DFT results

| Compound | Space group | Case | observed | Functional | Remark | Result |
|---|---|---|---|---|---|---|
| hexagonal Hf4C2AsS | P-6m2, #187 | - | - | optB88-vdW | - | density of states within about 0.2 eV of the Fermi level 0.349 states/eV per atom |
| monoclinic SrCa3Pt8 | Cm, #8 | substitutional barium on the calcium site (Ba_Ca) (next to 1 Ca, 12 Pt and 3 Sr), 1/9 substitution | - | DFT (r2SCAN) | - | density of states within about 0.4 eV of the Fermi level 0.522 states/eV per atom |
| Mn2Co | I41/amd | - | - | DFT (PBEsol) | not the ground state; doubtful; without LO-TO splitting | highest zone-center phonon frequency 287 cm-1 |
| monoclinic Mg4Co | C2/c, #15 | (001) surface plane, 11.7 Å thin film | - | HISS | doubtful | work function 3.36 eV |
| tetragonal NbW2Mo5 | I4/mmm, #139 | neutral molybdenum vacancy (V_Mo) (next to 8 Mo), 32-atom supercell | - | WC | - | density of states within about 0.4 eV of the Fermi level 0.616 states/eV per atom |
| cubic TiFe7 | Im-3m, #229 | neutral iron vacancy (V_Fe) (next to 6 Fe and 2 Ti), 32-atom supercell | - | DFT (r2SCAN) | doubtful | mean outward shift of the defect site's first shell of neighbours -0.111 Å; largest shift of a host atom 0.209 Å |
| tetragonal SrAg2Al2 | I4/mmm, #139 | (100) surface plane, 4.3 Å thin film | - | DFT (r2SCAN) | - | mean distance to the nearest neighbour 2.723 Å; distance between the film's outermost nuclei 2.406 Å; shortest distance between two atoms 2.558 Å |
| tetragonal La2Cu4As3 | I-4m2, #119 | - | - | DFT (r2SCAN) | - | density of states within about 0.4 eV of the Fermi level 0.449 states/eV per atom |
| NaNpCO5 | Pmn21 | - | formation enthalpy -1886 kJ/mol, or -2.443 eV/atom (298.15 K, solution calorimetry in 1.00 M HCl) | MACE-MPA-0 (machine-learned potential) | - | formation energy -2.39 eV/atom |
| monoclinic YCuSTe | P21/c, #14 | (100) surface plane, 12.4 Å thin film | - | MS1 | doubtful: it includes the strain energy of another functional's geometry | surface energy 0.69 J/m2 |
| In3GaAsSb3 | Cm | - | - | DFT (PBEsol) | - | lattice constant a 7.724 Å; lattice constant b 4.470 Å; lattice constant c 14.84 Å; density 5.627 g/cm³; mean distance to the nearest neighbour 2.689 Å; mean distance from Ga to its 4 nearest neighbours 2.690 Å |
| orthorhombic MgLa2Co2 | Immm, #71 | (010) surface plane, 5.7 Å thin film | - | r2SCAN+rVV10 | - | density of states within about 0.2 eV of the Fermi level 0.738 states/eV per atom |
| hexagonal SrAl2As2 | P63/mmc, #194 | (11-20) surface plane, 4.0 Å thin film | - | DFT (PBEsol) | - | electron affinity 2.95 eV |
| hexagonal Cr3GaC2 | P63/mmc, #194 | neutral carbon vacancy (V_C), 48-atom supercell, referenced to the pure elements | - | r2SCAN+rVV10 | - | formation energy 1.39 eV |
| monoclinic VPdTe4 | Cm, #8 | sheet, 2 ML | - | rVV10 | - | cleavage energy 0.58 J/m2 |
| hexagonal Ni2InBi | P-6m2, #187 | neutral bismuth vacancy (V_Bi) (site 1 of 2), 36-atom supercell, referenced to the pure elements | - | r2SCAN+SOC | - | formation energy 1.85 eV |
| tetragonal Cs2PdI2Cl4 | I4/mmm, #139 | (100) surface plane, 12.1 Å thin film | - | hybrid DFT (HSE06) | - | electron affinity 5.18 eV |
| tetragonal MgAl2GeN4 | I-42m, #121 | (100) surface plane, 6.8 Å thin film | - | DFT (r2SCAN) | - | mean distance to the nearest neighbour 1.830 Å; distance between the film's outermost nuclei 6.575 Å; shortest distance between two atoms 1.746 Å |
| rhombohedral Ga5N2As2Sb | R3m, #160 | substitutional germanium on the arsenic site (Ge_As) (site 1 of 2), 1/8 substitution | - | MS1 | doubtful: the moment doesn't fit the electron count, so bands are partly filled on this k-mesh | theoretical gap between filled and empty levels 0.000 eV |
| orthorhombic In4NP2As | Pmm2, #25 | - | - | MGGAC | - | density of states within about 0.4 eV of the Fermi level 0.031 states/eV per atom |
| infinite-layer CaCuO2 | - | substitutional tantalum on the copper site (Ta_Cu), 1/8 substitution | - | BEEF-vdW | doubtful: it includes the strain energy of another functional's geometry | substitution energy -3.86 eV |
| CaMg2PBi | P3m1 | - | - | hybrid DFT (HSE06) | - | theoretical widest gap near the Fermi level 1.205 eV; theoretical gap between filled and empty levels 1.205 eV |
| rhombohedral Ca3La2 | R-3m, #166 | neutral lanthanum antisite on the calcium site (La_Ca) (next to 12 Ca), Ca-rich limit, 35-atom supercell | - | r2SCAN+rVV10 | - | formation energy 0.37 eV |
| rhombohedral HfTeH2 | R3m, #160 | substitutional arsenic on the tellurium site (As_Te), 1/16 substitution | - | rev-vdW-DF2 | doubtful: it includes the strain energy of another functional's geometry | substitution energy 0.79 eV |
| CdO | - | (10-10) film, approx. thickness 13 Å, S instead of the outermost O | - | hybrid DFT (HSE06) | - | ionization energy 6.02 eV |
| tetragonal LiBi | P4/mmm, #123 | substitutional tin on the bismuth site (Sn_Bi), 1/16 substitution | - | SCAN | - | density of states within about 0.4 eV of the Fermi level 0.327 states/eV per atom |
| cubic Ra2CaWO6 | Fm-3m, #225 | (110) surface plane, 6.0 Å thin film | - | DFT (PBEsol) | - | surface energy 0.95 J/m2 |
| Ta6W2SeSTe14 | Pm | - | - | PET-MAD-S 1.6 (machine-learned potential) | doubtful: it includes the strain energy of another functional's geometry | formation energy -0.37 eV/atom |
| rhombohedral Ba3Cr2O8 | R-3m, #166 | substitutional calcium on the barium site (Ca_Ba) (10-fold site), 1/6 substitution | - | DFT (PBEsol) | - | substitution energy 0.37 eV |
| orthorhombic YLuO3 | Pnma, #62 | - | - | OFR2 | - | median energy of the optical transitions 8.477 eV |
| cubic MgAgCuIn | F-43m, #216 | (110) surface plane, 9.2 Å thin film | - | TM | doubtful | density of states within about 0.2 eV of the Fermi level 0.287 states/eV per atom |
| tetragonal Mg4AuCu | I422, #97 | substitutional manganese on the copper site (Mn_Cu), 1/4 substitution | - | hybrid DFT (HSE06) | doubtful: it includes the strain energy of another functional's geometry | substitution energy 0.82 eV |